Compound, Space group, System, Functional, Remark, Result, expt.
rhombohedral AlBP2, "R3m, No. 160", -0.8% uniaxial deformation along [0001], DFT-PBEsol, -, volume 16 Å³/atom, -
beta-NiAl, -, -, DFT (LDA), -, density of states within about 0.2 eV of the Fermi level 0.412 states/eV per atom; mean Fermi velocity 7.046 10⁵ m/s, -
L21 YPd2Sn, -, -, optB88-vdW, -, bulk modulus 106 GPa, -
half-Heusler TiNiGe, -, -, DFT-PBEsol, -, hole mass (harmonic mean over directions) 0.877 m_e; shear modulus (Hill average) 90.42 GPa; Young's modulus (Hill average) 228.3 GPa; elastic constant C11 263.9 GPa; elastic constant C12 108.2 GPa, -
hexagonal graphite (C), -, "(0001) in-plane biaxial strain of +1%, no out-of-plane cell relaxation", DFT (LDA), -, "energy relative to the unstrained cell 6.675 meV/atom; mean in-plane stress, positive in tension 12.53 GPa", -
antifluorite Li2S, Fm-3m, +1.5% shear strain between [110] and [001], DFT-PBE, without LO-TO splitting, highest zone-center phonon 376 cm-1, "unstrained Li2S (Fm-3m): highest zone-centre phonon 373 cm⁻¹ (powder, Raman spectroscopy)"
rhombohedral AlH3, "R-3c, No. 167", +0.75% (0001) biaxial strain, PBEsol on HSE06 bands + spin-orbit coupling, -, "electron mobility at 300 K (mean over directions) 672.9 cm²/(V s); electron mobility at 300 K (in the strained plane, on average) 483.3 cm²/(V s); electron mobility at 300 K (normal to the strained plane) 1052 cm²/(V s)", -
MgO, -, +2% (110) biaxial strain, PET-OMat-S (machine-learned potential), -, volume 10 Å³/atom, unstrained MgO (Fm-3m): volume 9.34 Å³/atom (diffraction)